First-principles data

r2SCAN+rVV10 gives ZrGa2Br4Cl2 in C2/m a mean Bader effective charge QB of Ga of 0.73 e, a mean Bader effective charge QB of Zr of 2.32 e, a mean Bader effective charge QB of Br of -0.60 e and a mean Bader effective charge QB of Cl of -0.68 e.
r2SCAN meta-GGA gives W2Tl3NaO8 in P-3m1 a volume per atom of 17.9 A^3/atom.
r2SCAN meta-GGA gives ordered SrIn0.25Al0.75 in Pmm2 an intraband plasma frequency of 2.74 eV, a vF,rms of 3.73 ×10⁵ m/s, an electrical resistivity times electron MFP of 26.1 ×10⁻¹⁶ Ω m², a ħω_p,min of 1.63 eV, an ωp,max of 3.27 eV and a product of resistivity and electron mean free path along the most favourable axis of 17.8 ×10⁻¹⁶ Ω m².
r2SCAN+rVV10 predicts that CuC10N2H8Br4 in P-1 has an E_f of -0.04 eV atom⁻¹.
r2SCAN+rVV10 predicts that RhSF in P3m1 has an EFG Vzz (F) of -1.65 ×10²¹ V/m² and an electric field gradient asymmetry η at the fluorine nucleus of 0.00.
r2SCAN meta-GGA gives Ca2Pd2Zn in C2/c a Ca 3d PDOS at EF (states/eV/Ca atom) of 0.34, a Pd 4d PDOS at EF (states/eV/Pd atom) of 0.11 and a Zn 3d PDOS at EF (states/eV/Zn atom) of 0.008.
r2SCAN meta-GGA predicts that GaVAsO in P4/nmm has an elastic constant C11 of 171 GPa, an elastic constant C12 of 104 GPa, an elastic constant C13 of 31.9 GPa, an elastic constant C33 of 79.3 GPa, an elastic constant C44 of 12.2 GPa and an elastic constant C66 of 50.1 GPa.
r2SCAN meta-GGA predicts that ZnBa3O4 in R-3c has an energy offset between the first and second valence bands of 0.00 eV.
r2SCAN meta-GGA predicts that Ba4Zn in Pm-3m has a bare Drude plasma energy of 2.19 eV, a lowest volume plasmon energy Ep of 3.73 eV, a width of the transparent window on the high-energy side of the plasmon of 0.00 eV, a localised surface plasmon Q factor (−ε1/ε2) for 633 nm light of 0.61, a solar absorptance αs (opaque) of 42 % and a daylight transmittance of a 10 nm film of 51 %.
r2SCAN meta-GGA gives PuRb2Si3O9 in P63/m an effective valence band density of states (300 K) of 8.7e+20 cm^-3, an energy separation to the next valence band of the same spin of 0.00 eV and a separation of the valence-band edges of the two spin channels of 1.49 eV.
r2SCAN+rVV10 predicts that Pt2Ba4I in R-3m has an ε′(633 nm) of -0.74 and an imaginary dielectric function ε2(633 nm) of 3.5.
r2SCAN+U predicts that VAl2O5 in Cmcm has an energy above the convex hull of 41 meV per atom and a theoretical density of 3.82 g cm⁻³.
r2SCAN meta-GGA gives Ga2Ni5Si in I4/mmm a closest Ni–Ni contact distance of 2.45 Å, a first-neighbor distance r(Ni–Si) of 2.45 Å and a first-neighbor distance r(Ni–Ga) of 2.47 Å.
r2SCAN meta-GGA gives BaSr3Ge2 in Pmc21 a r²SCAN energy gap without spin-orbit interaction of 0.37 eV.
r2SCAN+rVV10 predicts that C5H18Cl3N5O3RuS in P21 has a volume per atom of 10.2 A^3/atom. In experiments on it, the volume is 10.47 Å³/atom (100 K, diffraction).
r2SCAN+U predicts that Ca3Fe2W2O12 in Pm has a density-of-states mass of conduction electrons of 5.3 mₑ, an effective density of states in the conduction band at 300 K of 3.1e+20 cm^-3, a ΔE to next CB (same spin) of 0.02 eV, an effective mass of holes of 3.6 mₑ, a valence band DOS mass of 6.0 mₑ and an effective valence band density of states (300 K) of 3.7e+20 cm^-3.
r2SCAN+U gives MoNbBa2O6 in Fm-3m a modulus of elasticity in shear of 96.5 GPa, a Young's modulus of 243 GPa, a Poisson's ratio ν of 0.26, a theoretical density of 6.67 g cm⁻³, a K of 166 GPa and a universal anisotropy of 0.14.
r2SCAN+rVV10 predicts that AlSr2SiP in P21/m has an elastic constant C44 of 24.6 GPa, an elastic constant C55 of 18.0 GPa, an elastic constant C66 of 25.1 GPa, an elastic constant C15 of 4.5 GPa, an elastic constant C25 of -1.1 GPa and an elastic constant C35 of 6.6 GPa.
r2SCAN meta-GGA gives NiPd5 in P-62m a theoretical density of 11.3 g cm⁻³.
r2SCAN meta-GGA gives 8H perovskite Ru3Ba4NaO12 an elastic constant C11 of 184 GPa, an elastic constant C12 of 65.4 GPa, an elastic constant C13 of 59.6 GPa, an elastic constant C33 of 179 GPa and an elastic constant C44 of 43.9 GPa.
r2SCAN+rVV10 gives CaHfBi2 in R-3m a R at λ = 450 nm of 38 %, a R at λ = 550 nm of 33 %, a R at λ = 633 nm of 42 % and a R at λ = 650 nm of 45 %.
r2SCAN meta-GGA predicts that RuScH3 in Cmc21 has an absolute value of the nuclear quadrupole coupling constant of ruthenium of 133 MHz and a highest-frequency Ru NQR line of 38.9 MHz.
HSE06 hybrid DFT gives WLi5Br8 in Cmmm a magnitude of the largest W magnetic moment within atomic spheres of 2.05 μ_B.
r2SCAN meta-GGA predicts that GaZn3Sr2Ge4 in P-4m2 has an absorption cross section per unit volume of a small sphere in water from 400 to 700 nm of 12 μm²/μm³ and an absorption cross section per unit volume of a small sphere in water from 700 to 1350 nm of 5.5 μm²/μm³.